Simulation summary

tetragonal Ca$_{4}$Zn (I4/m, No. 87); DFT (r2SCAN) (remark: without LO-TO splitting); highest zone-center phonon: 175 cm-1
tetragonal cobalt distannide (I4/mcm, No. 140), under uniaxial strain of +3% in the [110] direction, other dimensions fixed; DFT (r2SCAN) (remark: without LO-TO splitting); highest zone-center phonon: 214 cm-1
B1 lanthanum monoselenide; DFT (LDA) (remark: without LO-TO splitting); highest zone-center phonon: 193 cm-1
rhombohedral AuZn$_{2}$Ga (R3m, No. 160); DFT-PBEsol (remark: without LO-TO splitting); highest zone-center phonon: 187 cm-1
rhombohedral Ga$_{2}$Al$_{2}$P$_{3}$Sb (R3m, No. 160), +4.5% [0001]/[1-100] shear strain; DFT (r2SCAN) (remark: without LO-TO splitting); highest zone-center phonon: 446 cm-1
Zr2TaNbGe2 (Immm), +3% biaxial strain in the (001) plane, other dimensions held; DFT (r2SCAN) (remark: without LO-TO splitting); highest zone-center phonon: 240 cm-1
antifluorite magnesium silicide, under uniaxial strain of +2.4% in the [001] direction, other dimensions fixed; DFT (r2SCAN) (remark: without LO-TO splitting); highest zone-center phonon: 272 cm-1 [observed: unstrained Mg2Si (Fm-3m): highest zone-centre phonon = 266.9 cm⁻¹ (300 K, infrared-active TO mode)]
BaSrIrNiO6 (F-43m); DFT-PBEsol (remark: without LO-TO splitting); highest zone-center phonon: 713 cm-1
cubic NbNiSn (F-43m, No. 216), under 1.5 GPa; DFT (r2SCAN) (remark: without LO-TO splitting); highest zone-center phonon: 223 cm-1
tetragonal Sr$_{3}$Sc$_{2}$Cu$_{2}$O$_{5}$Te$_{2}$ (I4/mmm, No. 139); DFT-PBEsol (remark: without LO-TO splitting); highest zone-center phonon: 743 cm-1
V3S2 (I4/mmm); HSE06+D3(BJ) (remark: doubtful: it relaxed to a cell whose proportions differ from the given one's by over 8%; without LO-TO splitting); highest zone-center phonon: 439 cm-1
monoclinic GaAlAs$_{2}$ (P2/m, No. 10); DFT (r2SCAN) (remark: without LO-TO splitting); highest zone-center phonon: 405 cm-1
orthorhombic ZrNiSi (Imma, No. 74); hybrid DFT (HSE06) (remark: without LO-TO splitting); highest zone-center phonon: 422 cm-1
Cs2AgGaCl6 (Fm-3m); DFT (r2SCAN) (remark: without LO-TO splitting); highest zone-center phonon: 283 cm-1
K2LaYO4 (P2/m), +2.25% shear strain between [010] and [001]; DFT (r2SCAN) (remark: without LO-TO splitting); highest zone-center phonon: 487 cm-1
monoclinic Ge$_{3}$Si$_{6}$C (Cm, No. 8), under uniaxial strain of +3% in the [001] direction, other dimensions fixed; DFT (r2SCAN) (remark: without LO-TO splitting); highest zone-center phonon: 604 cm-1
Ti5Mo3 (Pmm2); DFT-PBEsol (remark: without LO-TO splitting); highest zone-center phonon: 267 cm-1
tetragonal BeCd$_{3}$O$_{4}$ (I-42m, No. 121); r²SCAN+D3(BJ) (remark: without LO-TO splitting); highest zone-center phonon: 656 cm-1
tetragonal LaPtP (I4$_{1}$md, No. 109); PET-MAD-S 1.6 (machine-learned potential) (remark: without LO-TO splitting); highest zone-center phonon: 294 cm-1
trigonal CaBi$_{2}$O$_{6}$ (P-31m, No. 162), (0001) in-plane biaxial strain of +1%; DFT-PBEsol (remark: without LO-TO splitting); highest zone-center phonon: 554 cm-1
cubic YGaF$_{6}$ (Fm-3m, No. 225); PET-MAD-S 1.6 (machine-learned potential) (remark: without LO-TO splitting); highest zone-center phonon: 642 cm-1
ThCr2Si2-type LaNi$_{2}$As$_{2}$, (001) in-plane biaxial strain of +1.5%; DFT (LDA) (remark: without LO-TO splitting); highest zone-center phonon: 251 cm-1
tetragonal Rh$_{2}$ZnGa (P4/mmm, No. 123); hybrid DFT (HSE06) (remark: without LO-TO splitting); highest zone-center phonon: 239 cm-1
tetragonal YHf$_{2}$Rh$_{3}$ (P4/mmm, No. 123); DFT (r2SCAN) (remark: without LO-TO splitting); highest zone-center phonon: 175 cm-1